1. Al2 In1 N6 Sc3 in C2/m, +1.5% biaxial strain parallel to (001): DFT-PBEsol computed electronic band gap 0.8 eV
2. SiO2 in C2/c: HSE06@PBE computed lowest direct band-gap energy E_dir 7.496 eV; vs measured: SiO2 (P42/mnm): optical gap = 8.75 eV (single crystal, 290 K, optical absorption threshold)
3. cubic perovskite CsHgF3 in Pm-3m, -1% biaxial strain in the (001) plane: DFT-PBE E_strain 1.118 meV atom⁻¹, mean biaxial stress (tension positive) -0.882 GPa
4. ordered Hf0.5Zr0.5Se2, sheet, ε_xx = +3%, other strain components zero, x ∥ shortest lattice vector: DFT (LDA) valence band maximum below the vacuum level 5.7 eV
5. cubic yttrium oxyfluoride in F-43m: DFT-r2SCAN formation energy per atom -4.2 eV per atom; vs measured: YOF (R-3m): formation enthalpy = -1235 kJ/mol (powder, 298 K, oxide melt drop solution calorimetry)
6. ordered Sn0.25Si0.75C in Amm2, ε_[100] = +1.6%, uniaxial: GFN1-xTB (tight binding) effective mass of electrons 0.42 mₑ
7. manganese monosilicide (MnSi) in P63/mmc: DFT-PBE cell volume per atom 17 Å³ per atom; vs measured: MnSi (P213): volume = 11.82 Å³/atom (diffraction)
8. LiSbS3 in R3c: DFT-PBE (remark: without LO-TO splitting) top zone-centre optical mode 314 cm^-1
9. Be1 Bi2 O6 Ti1 in P4mm: PBE+D3(BJ) cell volume per atom 12 Å³ per atom
10. C4 Ta1 Ti4 W3 in Cm, +3% biaxial strain parallel to (001): DFT-r2SCAN near-Fermi-level density of states (DOS, window half-width ≈ 0.4 eV) 0.614 states/eV per atom, E_strain 22.45 meV atom⁻¹, mean biaxial stress (tension positive) 9.394 GPa
11. Ba1 Hf2 O6 Sr1 in P4/mmm, shear strain of +4.5% between the [110] and [001] directions: RPBE hole conductivity effective mass (directional harmonic mean) 1.270 mₑ
12. In1 Pt1 Sn1 in P-4m2: DFT-PBEsol ρ 10.83 g/cm³, average nearest-neighbour interatomic distance 2.759 Å, lattice parameter a 4.534 Å, lattice parameter c 12.79 Å
13. Au in Fm-3m: DFT-r2SCAN Fermi-surface average of v_F 14.26 10⁵ m/s, Hill-averaged shear modulus G_H 19.33 GPa, isotropic Young's modulus in the Voigt–Reuss–Hill (VRH) scheme 55.66 GPa, elastic stiffness constant C11 170.2 GPa, elastic stiffness constant C12 147.1 GPa, elastic stiffness constant C44 27.26 GPa; vs measured: shear modulus = 27 GPa (polycrystal, pure, annealed), Young's modulus = 79 GPa, C11 = 192.9 GPa (fcc, single crystal, 298 K, adiabatic), C12 = 157 GPa (fcc, single crystal, 298 K), C44 = 42 GPa (fcc)
14. B2 Cd1 Sb1 Sc6 in P4/mmm, ε_[001] = +2.4%, uniaxial: DFT-PBEsol near-Fermi-level density of states (DOS, window half-width ≈ 0.2 eV) 0.692 states/eV per atom, E_strain 5.825 meV atom⁻¹, uniaxial stress (+ tensile, − compressive) 4.017 GPa
15. dicobalt arsenide (Co2As) in P4/nmm: DFT-r2SCAN near-Fermi-level density of states (DOS, window half-width ≈ 0.2 eV) 0.639 states/eV per atom, spin polarization around the Fermi energy -45.85 %, maximum spin magnetic moment on a single atom 1.540 μB
16. ordered AlP0.6As0.4 in Cm: DFT-PBEsol ρ 2.930 g/cm³, average nearest-neighbour interatomic distance 2.385 Å, lattice parameter a 13.02 Å, lattice parameter b 3.930 Å, lattice parameter c 9.616 Å, β (conventional cell) 119.5 degrees